DFT results

Within GGA-PBEsol, Pb₂Hf₂ZrO₈ [C2/m, #12] (pressurized to 20 GPa) is found to have a mean atomic volume of 13 Å^3/atom.

Measurements on C12H12S4 (P21/c) at ambient pressure find a volume of 10.66 Å³/atom (296 K, diffraction). Within r2SCAN+D3(BJ), C₁₂H₁₂S₄ [P2₁/c, #14] (pressurized to 1 GPa) is found to have a mean atomic volume of 9 Å^3/atom.

Ru₂Ir₉Co [P4/mmm, #123] (under biaxial strain of +0.5% in the (100) plane) was studied in GGA-PBEsol, where its mean atomic volume equals 14 Å^3/atom.

Within r²SCAN, HfTiPd₂Ni₂Al₂ [Pmn2₁, #31] (under biaxial strain of +2% in the (001) plane) is found to have a mean atomic volume of 15 Å^3/atom.

Ta8N [P42/mnm] was studied in HISS, where its mean atomic volume equals 17 Å^3/atom.

When RbLiCrO4 (P63) is measured, the volume is 16.92 Å³/atom (diffraction). Within GGA-PBEsol, RbLiCrO₄ [P6₃, #173] is found to have a mean atomic volume of 16 Å^3/atom.

In the lab, PbVO3 (P4mm) shows a volume of 13.53 Å³/atom (300 K, diffraction). Within GGA-PBEsol, PbVO₃ [P4/mmm, #123] is found to have a mean atomic volume of 11 Å^3/atom.

Within rev-vdW-DF2, PdAgBr₆ [C2/m, #12] (under biaxial strain of +0.5% in the (001) plane) is found to have a mean atomic volume of 28 Å^3/atom.

Within HSE, Ag4Au4Al [Cm] (+2% biaxial strain in the (001) plane) is found to have a mean atomic volume of 17 Å^3/atom.

Rb2AgNbO4 [I-42m] was studied in GGA-PBEsol, where its mean atomic volume equals 20 Å^3/atom.

Within GGA-PBEsol, KAg₂PCl₆ [R3, #146] (under biaxial strain of +1% in the (0001) plane) is found to have a mean atomic volume of 27 Å^3/atom.

Within CHGNet 0.3.0 (machine-learned potential), CoNi₅O₈ [F4̄3m, #216] (under biaxial strain of -2% in the (111) plane) is found to have a mean atomic volume of 10 Å^3/atom.

Within r2SCAN+SOC, In₇Ge₅ [Pmm2, #25] is found to have a mean atomic volume of 23 Å^3/atom.

Nb₁₁Ta [Cmmm, #65] was studied in r2SCAN+D3(BJ)-ATM, where its mean atomic volume equals 18 Å^3/atom.

MoZn [I4/mmm] (+1% biaxial strain in the (100) plane) was studied in GGA-PBEsol, where its mean atomic volume equals 15 Å^3/atom.

IrCuO₄ [Cmmm, #65] was studied in HSE, where its mean atomic volume equals 10 Å^3/atom.

In experiments on unstrained C3H3N7O3 (P-1), the volume is 10.86 Å³/atom (150 K, diffraction). Within rVV10, C₃H₃N₇O₃ [P1̄, #2] (under biaxial strain of +0.8% in the (100) plane) is found to have a mean atomic volume of 11 Å^3/atom.

WAu4 [I4/m] (-1% uniaxial strain along [100]) was studied in EAM (force field), where its mean atomic volume equals 17 Å^3/atom.

PbGe₂Si₅ [Pmm2, #25] (pressurized to 4 GPa) was studied in r²SCAN, where its mean atomic volume equals 22 Å^3/atom.

W₃MoO₁₂ [I4mm, #107] was studied in CHGNet 0.3.0 (machine-learned potential), where its mean atomic volume equals 14 Å^3/atom.

Ti₂Co₄AlCu [P4/mmm, #123] (pressurized to 10 GPa) was studied in PET-OMat-S (machine-learned potential), where its mean atomic volume equals 11 Å^3/atom.

Within PET-OMat-S+D3(BJ) (machine-learned potential), In₂Al₃AsSb₄ [Cm, #8] is found to have a mean atomic volume of 30 Å^3/atom.

Sr₆AgIn [I4/mmm, #139] (-1.5% uniaxial strain parallel to [110]) was studied in MACE-MPA-0 (machine-learned potential), where its mean atomic volume equals 43 Å^3/atom.

Ta₂NbMo₆ [C2/m, #12] was studied in r²SCAN, where its mean atomic volume equals 16 Å^3/atom.

Within SevenNet-0 (machine-learned potential), Ti₂RhAl₂ [R3m, #160] is found to have a mean atomic volume of 16 Å^3/atom.

D022 NbAl₃ [I4/mmm, #139] was studied in rev-vdW-DF2, where its mean atomic volume equals 16 Å^3/atom.

Within GGA-PBEsol, Ta8Ni3Pt [I4122] is found to have a mean atomic volume of 16 Å^3/atom.

RhSbS [Pmn2₁, #31] (-1.5% uniaxial strain parallel to [100]) was studied in r²SCAN, where its mean atomic volume equals 19 Å^3/atom.

Within r²SCAN, HFeOSe [Pm, #6] (under biaxial strain of -3% in the (010) plane) is found to have a mean atomic volume of 13 Å^3/atom.

Within r²SCAN, K₂CuAuCl₆ [I4/mmm, #139] is found to have a mean atomic volume of 26 Å^3/atom.

Within GGA-PBEsol, MgTaRuCu [P4₂/mmc, #131] is found to have a mean atomic volume of 15 Å^3/atom.

When unstrained C14H16Cl2N2O6 (P-1) is measured, the volume is 9.91 Å³/atom (180 K, diffraction). Within PET-MAD-S 1.6+D3(BJ) (machine-learned potential), C₁₄H₁₆Cl₂N₂O₆ [P1̄, #2] (under biaxial strain of -1.2% in the (100) plane) is found to have a mean atomic volume of 9 Å^3/atom.